Compound, Space group, System, Functional, Remark, WF [eV], lab value
As1 Nb1, "I41md, #109", "(100) face, 5.2 Å thick layer", PBE, -, 4.5, -
Mo1 Si6 W2, "C2/m, #12", "(100) face, 17.8 Å thick layer", PBE, -, 4.7, -
VO2, -, "(001) film, about 7 Å thick", revPBE, -, 4.7, -
ordered NiSe0.5Te0.5, "R3m, #160", "atomically thin sheet, 1L", optB88-vdW, doubtful, 5.0, -
Mo1 N2 Ti3, "Imm2, #44", "(010) face, 6.2 Å thick layer", r²SCAN, -, 3.5, -
ordered Sn0.5Si0.5Se2, -, atomically thin sheet, PBE, -, 5.6, -
Si6 Ta2 W1, "C222, #21", "(001) face, 19.6 Å thick layer", r²SCAN, -, 4.0, -
C1 Ge1 Si1 Sn1, "P3m1, #156", "(11-20) face, 5.6 Å thick layer", LDA, -, 5.1, -
N2 Si1 Ti1, "R-3m, #166", "(11-20) face, 4.2 Å thick layer", PBE, -, 4.0, -
Co1 Pd1 Si2, "P21, #4", "(001) face, 4.6 Å thick layer", PBEsol, -, 4.8, -
Bi3 Se4, "R-3m, #166", "atomically thin sheet, 2-layer", LDA, -, 4.8, -
Bi1 In2 Sb1, "P21/m, #11", "(010) face, 9.7 Å thick layer", PBE, -, 4.0, -
Hf1 Mo1 Si1, "Pnma, #62", "(010) face, 3.5 Å thick layer", PBE, -, 4.0, -
Cr1 Fe4, "C2/m, #12", "(100) face, 17.2 Å thick layer", PBE, doubtful, 3.7, -
Te2 W1, "Pmn21, #31", "atomically thin sheet, 2-layer", LDA, -, 4.6, "Te2 W1 (Pmn21): work function 4.9 eV ((001) face, laser ARPES)"
Bi1 K1 Zn1, "P4/nmm, #129", "(100) face, 9.4 Å thick layer", rSCAN, -, 3.1, -
Co2 Ru1, "P-3m1, #164", "(0001) face, 6.2 Å thick layer", vdW-DF-C09, -, 4.9, -
Ta1 W2, "Fmmm, #69", "(001) face, 13.5 Å thick layer", r²SCAN, -, 4.9, -
RuAl2, P-3m1, "(10-10) surface, 14.8 Å film", PBE, -, 4.3, -
Ge1 Sb2 Te4, "R3m, #160", "atomically thin sheet, 2-layer", rev-vdW-DF2, doubtful, 4.4, -
rock-salt ScS, "Fm-3m, #225", "(110) face, 7.3 Å thick layer", r2SCAN+rVV10, -, 3.1, -
Pt2 Si3, "P63/mmc, #194", "(0001) face, 18.2 Å thick layer", PBE, -, 4.3, -
Ge1 S1 Se1, "P2/m, #10", "atomically thin sheet, 2-layer", PBEsol, -, 5.7, -
ordered Hf0.5Zr0.5C, "R-3m, #166", "(10-10) face, 5.7 Å thick layer", PBEsol, -, 4.0, -
lautite (CuAsS), "Pnma, #62", "(001) face, 8.1 Å thick layer", LDA, -, 5.0, -
Ti2SiGe, C2/m, "(010) surface, 3.6 Å film", revPBE, -, 3.7, -
Cu3 Sn1, -, "(0001) thin film, ca. 9 Å thick", PBE, -, 4.4, -
Co1 Mo1, "P4/mmm, #123", "(101) face, 8.5 Å thick layer", PBEsol, -, 5.0, -
La1 Rh1 Si3, "I4mm, #107", "(100) face, 4.2 Å thick layer", optB88-vdW, -, 4.3, -
CoNiCu2Al6, P3m1, "(11-20) surface, 6.1 Å film", r²SCAN, -, 4.7, -
Ti1 W1, "Cmmm, #65", "(010) face, 11.4 Å thick layer", PBEsol, -, 4.1, -
Mo1 Ta1, "Cmmm, #65", "(010) face, 9.3 Å thick layer", LDA, -, 4.5, -